Simulation summary

We ran LDA on orthorhombic CBr<sub>3</sub>F (#62) and found that its calculated smallest direct gap is 3.157 eV.
We ran PET-MAD-S 1.6 (machine-learned potential) on rhombohedral ordered Sn<sub>0.5</sub>Si<sub>0.5</sub>Pb<sub>7</sub> (#160) and found that its V/N is 39.5 A^3/atom.
We ran TM on VAgCd2 (P4/mmm) and found that its total magnetic moment per atom is 0.00 Bohr magnetons per atom.
We ran optPBE-vdW on Pd3Ni3Ag2AuSn6 (R3) (+2% biaxial strain in the (10-10) plane, other dimensions held) and found that its DOS near E<sub>F</sub> (about ±0.4 eV) is 0.390 states/eV per atom.
We ran vdW-DF2 on rhombohedral Ge<sub>5</sub>Se<sub>6</sub> (#166) (remark: doubtful: it relaxed to a cell whose proportions differ from the given one's by over 8%) and found that its formation energy per atom is -0.24 eV/atom.
We ran r²SCAN on tetragonal Nb<sub>4</sub>CoP (#124) and found that its V/N is 15.6 A^3/atom. Experiment gives it a volume of 15.58 Å³/atom (diffraction).
When tetragonal Nb<sub>5</sub>MnAu<sub>4</sub> (#123) is calculated with r²SCAN, the formation energy per atom is -0.06 eV/atom.
When orthorhombic Pd<sub>3</sub>Au (#65) is calculated with LAK, the DOS near E<sub>F</sub> (about ±0.2 eV) is 1.362 states/eV per atom and the Fermi velocity averaged over the Fermi surface is 2.758 10⁵ m/s.
We ran r²SCAN on tetragonal CaAgO<sub>2</sub> (#123) and found that its ρ is 5.733 g/cc, its mean distance to the closest neighbouring atom is 2.332 Å, its lattice parameter a is 3.343 Å, its unit-cell edge length c is 4.663 Å and its mean bond length between the O site and its 6 nearest neighbours is 2.353 Å.
We ran PBEsol on FePt2Pd (Pmmm) (remark: doubtful) and found that its E<sub>MAE</sub> (easy axis > 0) is -0.352 meV/atom and its uniaxial magnetocrystalline anisotropy constant K<sub>u</sub> (positive for easy axis) is -3.994 MJ/m³.
When monoclinic Fe<sub>4</sub>Pt<sub>3</sub>Ni (#12) is calculated with HSE06, the DOS near E<sub>F</sub> (about ±0.2 eV) is 0.381 states/eV per atom, the spin polarisation of the electronic states near the Fermi level is -55.66 % and the largest atomic spin magnetic moment is 3.404 μB.
When monoclinic Ta<sub>2</sub>V<sub>2</sub>CrRh (#10) is calculated with mBEEF, the DOS near E<sub>F</sub> (about ±0.4 eV) is 0.750 states/eV per atom.
When hexagonal Ba<sub>2</sub>PdNiSb<sub>2</sub> (#187) (+2.4% (0001) biaxial strain, out-of-plane dimension fixed) is calculated with HISS, the calculated E<sub>g</sub> is 0.00 eV.
We ran mTASK on trigonal PbHgSe<sub>2</sub> (#156) and found that its m<sub>h</sub>* (harmonic average over directions) is 0.903 m₀.
We ran PBEsol on Br4 Cu2 K1 Rb5 (C2/m, no. 12) and found that its V/N is 39.7 A^3/atom.
When trigonal Sn<sub>2</sub>ZnCdTe<sub>4</sub> (#156) (+2% (0001) biaxial strain) is calculated with rev-vdW-DF2, the V/N is 36.1 A^3/atom.
When Hf2MoSiC4 (P3m1) (P3m1 order with 20% unlike pairs) is calculated with PBEsol, the DOS near E<sub>F</sub> (about ±0.4 eV) is 0.370 states/eV per atom and the total energy minus that of the P3m1 configuration in which 40% of pairs are unlike is 10.73 meV/atom.
We ran LDA on tetragonal Mn<sub>2</sub>RuAuSb<sub>2</sub> (#115) (uniaxially strained by +3% along [110], zero transverse strain) and found that its total magnetic moment per atom is 1.18 Bohr magnetons per atom.
When rhombohedral Bi<sub>2</sub>PS (#166) (lattice fixed to that of Bi<sub>2</sub>AsS) is calculated with AM05, the Fermi velocity averaged over the Fermi surface is 7.762 10⁵ m/s.
When rhombohedral CsLuS<sub>2</sub> (#166) is calculated with PBEsol+SOC, the calculated smallest direct gap is 2.468 eV.
When D022 VNi3 (I4/mmm) is calculated with r²SCAN, the V/N is 10.9 A^3/atom. When it is measured, the volume is 11.31 Å³/atom (diffraction).
We ran PBEsol+SOC on monoclinic HfTa<sub>2</sub>TiO<sub>8</sub> (#10) (pressure: 7.5 GPa) and found that its total magnetic moment per atom is 0.11 Bohr magnetons per atom.
When rhombohedral COS (#160) is calculated with r2SCAN+D3(BJ) (remark: without LO-TO splitting), the highest phonon wavenumber at q = 0 (without LO–TO splitting) is 2055 cm-1. Experimentally, COS (R3m) has a highest zone-centre phonon of 2004 cm⁻¹ (film, 65 K, infrared transmission at normal incidence).
When hexagonal SrLiP (#194) (lattice fixed to that of SrLiAs) is calculated with r²SCAN, the bulk elastic modulus is 36 GPa.